Calculated properties

DFT (PBEsol) gives SrMgZnF6 (space group P312) (-1% isotropic strain within the (0001) plane) a mean atomic volume of 14 Å^3/atom.

r2SCAN+D3(BJ) gives oxygen difluoride (OF2) (space group I41/amd) (pressure: 0.5 GPa) (remark: doubtful) a mean atomic volume of 14 Å^3/atom.

PET-MAD-S 1.6 (machine-learned potential) gives Si4CSn3 (space group Pmm2) a mean atomic volume of 22 Å^3/atom.

SG4 predicts that Y4SeS2 (space group R-3m) has a mean atomic volume of 23 Å^3/atom.

WC predicts that B1 cesium hydride has a mean atomic volume of 31 Å^3/atom. In experiments on it, the volume is 32.40 Å³/atom (diffraction).

rVV10 gives C2H6Cl5TaTe (space group Cmc21) (at 1 GPa) a mean atomic volume of 16 Å^3/atom. Measurements on C2H6Cl5TaTe (Cmc21) at ambient pressure find a volume of 17.25 Å³/atom (100 K, diffraction).

HSE06+D3 gives neon (Ne) (space group Im-3m) (remark: doubtful: two programs disagree under rVV10) a mean atomic volume of 18 Å^3/atom.

DFT (PBEsol) gives Ag2ZnSnSTe3 (space group Cm) (+1% isotropic strain within the (001) plane) a mean atomic volume of 29 Å^3/atom.

mBEEF predicts that La3PbN2 (space group I4/mmm) has a mean atomic volume of 24 Å^3/atom.

DFT (r2SCAN) predicts that silver selenide (Ag2Se) (space group Pn-3m) has a mean atomic volume of 30 Å^3/atom. Measurements on Ag2Se (P212121) find a volume of 19.80 Å³/atom (diffraction).

DFT (r2SCAN) gives orthorhombic Sr2Si (space group Pnma) a mean atomic volume of 33 Å^3/atom. When it is measured, the volume is 33.35 Å³/atom (diffraction).

DFT (PBEsol) gives HgPbZn8Se6Te4 (space group C2) a mean atomic volume of 26 Å^3/atom.

PET-MAD-S 1.6+D3(BJ) (machine-learned potential) predicts that BaSn7P10 (space group P1) has a mean atomic volume of 26 Å^3/atom.

MACE-MPA-0 (machine-learned potential) gives Ba3Bi2 (space group R-3c) a mean atomic volume of 56 Å^3/atom.

hybrid DFT (HSE06) predicts that ordered Si0.5Ge0.4Sn0.1 (space group Imm2) (+1.2% [001] uniaxial strain) has a mean atomic volume of 23 Å^3/atom.

r2SCAN+D3(BJ)-ATM predicts that C2H6Hg (space group P21/c) has a mean atomic volume of 11 Å^3/atom.

hybrid DFT (HSE06) predicts that ZnSnSb2 (space group I-42d) has a mean atomic volume of 32 Å^3/atom.

rVV10 gives FeSnPb2O6 (space group R3) (remark: doubtful) a mean atomic volume of 15 Å^3/atom.

rev-vdW-DF2 gives SnSSe (space group P2) (remark: doubtful: it relaxed to a cell whose proportions differ from the given one's by over 8%) a mean atomic volume of 28 Å^3/atom.

r2SCAN+D3(BJ) gives VS2 (space group P-6m2) a mean atomic volume of 18 Å^3/atom.

DFT (PBEsol) gives Fe3Ir2Ni5 (space group P3m1) a mean atomic volume of 12 Å^3/atom.

HSEsol predicts that MnSnF6 (space group P-1) has a mean atomic volume of 15 Å^3/atom. In the lab, MnSnF6 (R-3) shows a volume of 14.93 Å³/atom (diffraction).

mBEEF predicts that VMo2Si3C6 (space group P3m1) has a mean atomic volume of 11 Å^3/atom.

BEEF-vdW predicts that Rh4AuCd3 (space group P4/mmm) has a mean atomic volume of 17 Å^3/atom.